Calculated properties

| crystal | symmetry | case | theory | remark | volume [Å³/atom] | experimental value |
|---|---|---|---|---|---|---|
| GeSi7C8 | P3m1 | +2% uniaxial strain along [0001] | rVV10 | - | 11.0 | - |
| monoclinic Mg3Pb5Se2Te6 | Cm, No. 8 | - | LDA | - | 31.9 | - |
| L10 NiFe | - | - | PBE | - | 11.3 | volume 11.49 Å³/atom (diffraction) |
| SnGe | Pmma | -0.8% uniaxial strain along [100] | LAK | - | 30.7 | - |
| tetragonal HfSnSi2O8 | I-4m2, No. 119 | biaxial ε_∥ = -1%, (001) plane | LDA | - | 10.4 | - |
| alpha-tin | Fd-3m, No. 227 | biaxial ε_∥ = +1.5%, (001) plane | r²SCAN | - | 36.0 | unstrained Sn (Fd-3m): volume 34.19 Å³/atom (diffraction) |
| tetragonal Fe2Co3Pt3 | P-4m2, No. 115 | - | SevenNet-0 (machine-learned potential) | - | 13.1 | - |
| triclinic TiSi2GeO8 | P-1, No. 2 | pressure: 12 GPa | PBEsol | - | 8.5 | - |
| tetragonal BaSnZr2O6 | P4/mmm, No. 123 | - | PBE | - | 14.9 | - |
| rhombohedral gallium phosphide (GaP) | R-3m, No. 166 | pressure: 12 GPa | LDA | - | 17.6 | GaP (F-43m) at ambient pressure: volume 20.24 Å³/atom (diffraction) |
| cubic zirconium nitride fluoride (ZrNF) | F-43m, No. 216 | - | PBEsol | - | 11.3 | - |
| tetragonal hafnium disulfide (HfS2) | P42/nmc, No. 137 | - | MACE-MPA-0 (machine-learned potential) | - | 20.6 | - |
| tetragonal Ba2TiPbO6 | P4/mmm, No. 123 | - | PBEsol | - | 14.2 | - |
| elpasolite cesium sodium lanthanum chloride | Fm-3m, No. 225 | - | PBE | - | 34.9 | - |
| CaSrTi2O6 | P4/mmm | at 6 GPa | PBE | - | 11.6 | - |
| tetragonal SbTiO3 | P4mm, No. 99 | - | rev-vdW-DF2 | not the ground state | 13.1 | - |
| Mo2RuCuAl8 | Pmm2 | -2% biaxial strain in the (001) plane | r²SCAN | - | 17.1 | - |
| 3R-molybdenum diselenide | R3m, No. 160 | biaxial ε_∥ = +1.5%, (0001) plane | GFN1-xTB (tight binding) | doubtful: it relaxed to a cell whose proportions differ from the given one's by over 8% | 20.7 | - |
| rhombohedral ZnPbS2 | R-3m, No. 166 | - | WC | - | 20.5 | - |
| monoclinic TaWN2 | Cm, No. 8 | biaxial ε_∥ = +1.6%, (001) plane | MACE-MPA-0 (machine-learned potential) | - | 12.1 | - |
| cubic AgWO3 | Pm-3m, No. 221 | - | PBEsol | - | 11.8 | - |
| rhombohedral Ge3C | R3m, No. 160 | - | PET-MAD-S 1.6 (machine-learned potential) | - | 17.0 | - |
| orthorhombic MgZr2TiBi2 | Immm, No. 71 | biaxial ε_∥ = -1%, (001) plane | MACE-MPA-0 (machine-learned potential) | doubtful: it relaxed to a cell whose proportions differ from the given one's by over 8% | 22.5 | - |
| cubic boron arsenide | - | biaxial ε_∥ = -0.8%, (001) plane | PET-OMat-S (machine-learned potential) | - | 13.8 | unstrained BAs (F-43m): volume 13.63 Å³/atom (diffraction) |
| orthorhombic Hf4CN3 | Pmmm, No. 47 | +2.4% uniaxial deformation along [001] | SevenNet-l3i5 (machine-learned potential) | - | 12.0 | - |
| orthorhombic Na2ZnBr4 | Pnma, No. 62 | biaxial ε_∥ = +0.8%, (001) plane | PBEsol | - | 29.7 | unstrained Na2ZnBr4 (Pnma): volume 29.81 Å³/atom (diffraction) |
| tetragonal ordered Sc0.25Ga0.5Al0.25N | P-42m, No. 111 | - | PET-MAD-S 1.6 (machine-learned potential) | - | 11.9 | - |
| trigonal ordered SnS1.6Se0.4 | P-3m1, No. 164 | P-3m1-ordered, unlike-pair fraction 10% | PBE+D3(BJ) | - | 23.0 | - |
| cubic PtCuGa | F-43m, No. 216 | - | PBEsol | - | 15.4 | - |
| Rb2PdF6 | Fm-3m | -3% biaxial strain in the (001) plane | PBEsol | - | 16.8 | unstrained Rb2PdF6 (Fm-3m): volume 17.48 Å³/atom (diffraction) |
| Cu2ScAlO4 | P2/m | - | MACE-MPA-0 (machine-learned potential) | - | 11.7 | - |
| Ga4SeS3 | P3m1 | +0.5% biaxial strain in the (0001) plane | r2SCAN+D3(BJ) | - | 22.5 | - |